Calculated properties

DFT (r2SCAN) run on LaPt4ZnGa2 (space group R-3m, rhombohedral) finished: density of states N(E) averaged over approximately E_F ± 0.2 eV = 0.349 states/eV per atom
DFT (LDA) run on Li8Cu (space group I4/mmm, tetragonal) finished: density of states N(E) averaged over approximately E_F ± 0.2 eV = 0.472 states/eV per atom
DFT (LDA) run on LaRh2Ga2 (space group P4/nmm, tetragonal) finished: density of states N(E) averaged over approximately E_F ± 0.2 eV = 0.526 states/eV per atom
r²SCAN+D4 run on Ba2Au4Zn3Ga (space group P-4m2, tetragonal) finished: density of states N(E) averaged over approximately E_F ± 0.2 eV = 0.412 states/eV per atom
DFT-PBEsol run on MoNi2Ga (space group P4/mmm, tetragonal) finished: density of states N(E) averaged over approximately E_F ± 0.2 eV = 0.803 states/eV per atom, average v_F = 3.798 10⁵ m/s
rev-vdW-DF2 run on B3N (space group Cmmm, orthorhombic) finished: density of states N(E) averaged over approximately E_F ± 0.2 eV = 0.134 states/eV per atom
optB88-vdW run on Au3TaTe4 (space group P-42m, tetragonal), ε_biax = +2% in the (001) plane finished: density of states N(E) averaged over approximately E_F ± 0.2 eV = 0.101 states/eV per atom
DFT-PBEsol run on Sr2CdGeN (space group P2_1/m, monoclinic), cell parameters taken from Sr2ZnGeN finished: density of states N(E) averaged over approximately E_F ± 0.2 eV = 0.426 states/eV per atom, G_VRH = 25.55 GPa, VRH Young's modulus = 67.84 GPa, isotropic Poisson ratio (VRH) = 0.328, speed of sound (longitudinal, polycrystalline) = 4.257 km s⁻¹, isotropic aggregate V_S = 2.156 km s⁻¹
r²SCAN+SOC run on HfZr3Mo2Si4 (space group Amm2, orthorhombic), ε_biax = +1% in the (001) plane finished: density of states N(E) averaged over approximately E_F ± 0.2 eV = 0.334 states/eV per atom
r²SCAN+D3(BJ)-ATM run on V4ZnC2As (space group P-6m2, hexagonal) finished: density of states N(E) averaged over approximately E_F ± 0.2 eV = 0.507 states/eV per atom
DFT (LDA) run on TiCo (space group P4/mmm), on the lattice of TiIr finished: density of states N(E) averaged over approximately E_F ± 0.2 eV = 1.375 states/eV per atom, average v_F = 2.735 10⁵ m/s, maximum local spin moment = 0.000 μB
r²SCAN+rVV10 run on MoTiTe4 (space group P2/m, monoclinic), cell parameters taken from HfTiTe4 finished: density of states N(E) averaged over approximately E_F ± 0.2 eV = 0.357 states/eV per atom, DOS spin polarization near E_F = 57.42 %, maximum local spin moment = 2.017 μB
r²SCAN+SOC run on MoN (space group P6_3/mmc, hexagonal) finished: density of states N(E) averaged over approximately E_F ± 0.2 eV = 0.360 states/eV per atom
hybrid DFT (HSE06) run on NiAl2Cu3 (space group Pmmm, orthorhombic) finished: density of states N(E) averaged over approximately E_F ± 0.2 eV = 0.229 states/eV per atom
hybrid DFT (HSE06) run on BaSbAs2 (space group C2/m, monoclinic), at a pressure of 1 GPa finished: density of states N(E) averaged over approximately E_F ± 0.2 eV = 0.023 states/eV per atom
DFT-PBEsol run on CsZn4Bi2As (space group P4/mmm, tetragonal) finished: density of states N(E) averaged over approximately E_F ± 0.2 eV = 0.276 states/eV per atom
MS-PBEl run on ZrMnGe (space group P-62m, hexagonal), parallel spin alignment finished: density of states N(E) averaged over approximately E_F ± 0.2 eV = 0.444 states/eV per atom, DOS spin polarization near E_F = 2.29 %, maximum local spin moment = 3.348 μB
DFT-PBEsol run on CaPdMg6 (space group P4/mmm, tetragonal) finished: density of states N(E) averaged over approximately E_F ± 0.2 eV = 0.569 states/eV per atom
DFT (LDA) run on ZrNi2Ge (space group P6_3/mmc, hexagonal) finished: density of states N(E) averaged over approximately E_F ± 0.2 eV = 0.722 states/eV per atom
SOGGA run on VSSe (space group Cm, monoclinic) finished: density of states N(E) averaged over approximately E_F ± 0.2 eV = 0.559 states/eV per atom, DOS spin polarization near E_F = -29.71 %, maximum local spin moment = 0.721 μB
hybrid DFT (HSE06) run on Mg4Pt3Al (space group P4/mmm, tetragonal), cell parameters taken from Mg4Pt3In finished: density of states N(E) averaged over approximately E_F ± 0.2 eV = 0.273 states/eV per atom
DFT-PBEsol run on Ni2ZrTi (space group C2/m, monoclinic), at a pressure of 7.5 GPa finished: density of states N(E) averaged over approximately E_F ± 0.2 eV = 0.674 states/eV per atom
DFT-PBEsol run on CoNiV2As4 (space group P-3m1, trigonal) finished: density of states N(E) averaged over approximately E_F ± 0.2 eV = 0.608 states/eV per atom
DFT (r2SCAN) run on WZnSi2 (space group I-4m2, tetragonal), cell parameters taken from WZnAl2 finished: density of states N(E) averaged over approximately E_F ± 0.2 eV = 0.574 states/eV per atom, average v_F = 4.511 10⁵ m/s
rev-vdW-DF2 run on Sc2Te (space group P-3m1, trigonal), cell parameters taken from Sc2Se finished: density of states N(E) averaged over approximately E_F ± 0.2 eV = 1.022 states/eV per atom
vdW-DF-cx run on Fe3Ni (space group P4/mmm) finished: density of states N(E) averaged over approximately E_F ± 0.2 eV = 1.093 states/eV per atom, DOS spin polarization near E_F = -56.59 %, maximum local spin moment = 2.630 μB, energy per atom referenced to the R-3m structure = 13.44 meV atom⁻¹
DFT (r2SCAN) run on La2Cu3ZnSn4 (space group P-4m2, tetragonal), ε_biax = +1.5% in the (001) plane finished: density of states N(E) averaged over approximately E_F ± 0.2 eV = 0.266 states/eV per atom, strain energy E_s = 3.311 meV atom⁻¹, mean in-plane stress (negative in compression) = 1.695 GPa
LDA (VWN) run on Li4Zn3 (space group P6/mmm, hexagonal) finished: density of states N(E) averaged over approximately E_F ± 0.2 eV = 0.344 states/eV per atom
LDA (VWN) run on CaMn2Sb2 (space group P-3m1, trigonal), ε_biax = +1% in the (0001) plane (remark: not the ground state) finished: density of states N(E) averaged over approximately E_F ± 0.2 eV = 1.162 states/eV per atom, DOS spin polarization near E_F = -40.82 %, maximum local spin moment = 2.801 μB; vs observed: CaMn2Sb2 (P-3m1): ordered moment = 3.38 μB (for Mn, by neutron diffraction, on a powder, where another study found 2.8 μB)
DFT-PBEsol run on Ta2Ir2Zn (space group P4/mbm, tetragonal) finished: density of states N(E) averaged over approximately E_F ± 0.2 eV = 0.505 states/eV per atom
DFT-PBEsol run on Co5Al3 (space group P3m1, trigonal) finished: density of states N(E) averaged over approximately E_F ± 0.2 eV = 0.865 states/eV per atom, DOS spin polarization near E_F = -46.19 %, maximum local spin moment = 1.739 μB
mBEEF run on InTiTe2 (space group P4/mmm, tetragonal) finished: density of states N(E) averaged over approximately E_F ± 0.2 eV = 0.388 states/eV per atom, average v_F = 6.430 10⁵ m/s, DOS spin polarization near E_F = 38.72 %, maximum local spin moment = 1.640 μB